Calculated properties

DFT-PBE predicts that the (10-10) surface of TaSiC2 (P63mc) (5.5 Å film) (remark: doubtful: it includes the strain energy of another functional's geometry) has a surface energy γ of 1.79 J/m^2. RPBE predicts that Cu substituting for Mn in MgMnSeTe (Pm) (1 in 8) (remark: doubtful: the moment doesn't fit the electron count, so bands are partly filled on this k-mesh) has a net spin magnetisation per cell of 4.432 μ_B and a maximum atom-resolved spin moment of 4.455 μ_B. DFT-PBEsol gives a neutral N vacancy in Hf4C3N (Pm-3m) (32-atom cell) an electronic DOS in a window of about ±0.4 eV centered on the Fermi energy of 0.212 states/eV per atom. PET-OMAD-S (machine-learned potential) predicts that a (100)-oriented surface of orthorhombic zinc germanium dinitride (5.5 Å slab) has a surface energy γ of 1.55 J/m^2. DFT-PBEsol predicts that the Sn_Zr defect (site 1 of 2) in HfZr3Nb2N6 (P-6m2) (8.33% Sn substitution) has an electronic DOS in a window of about ±0.4 eV centered on the Fermi energy of 0.334 states/eV per atom. PBE+D4 predicts that the neutral In_Au defect in LiAuCuIn (F-43m) (32-atom cell, chemical potentials of the pure elements) (remark: doubtful: it includes the strain energy of another functional's geometry) has a formation energy E_f of 0.63 eV. PBE+D3(BJ) predicts that the Br_S defect in In4Se3S (P3m1) (site fraction 1/4) (remark: doubtful: the moment doesn't fit the electron count, so bands are partly filled on this k-mesh) has a net spin magnetisation per cell of 0.556 μ_B and a maximum atom-resolved spin moment of 0.036 μ_B. PET-OMat-S (machine-learned potential) gives NaAu3 (Fm-3m) an enthalpy of formation of -0.16 eV atom⁻¹. DFT (LDA) gives the neutral As_Nb defect (next to 2 As and 4 P) in Nb2AsP (Imm2) (supercell size: 36 atoms) an electronic DOS in a window of about ±0.4 eV centered on the Fermi energy of 0.399 states/eV per atom. DFT-PBEsol predicts that a (010)-oriented surface of Ta2VC3 (Immm) (8.7 Å slab) has a surface energy γ of 1.64 J/m^2. DFT-PBEsol gives B20 RuGe (P213) (remark: doubtful: the gap is so narrow that the bands may be crossed or inverted) a calculated minimum vertical band gap of 0.250 eV. Experiment gives RuGe (P213) a band gap of 0.15 eV (B20 cubic, ceramic, electrical resistivity). DFT-PBEsol predicts that Ga2AlBAs4 (P3m1) has a lattice parameter a of 3.836 angstrom and a lattice constant c of 12.80 angstrom.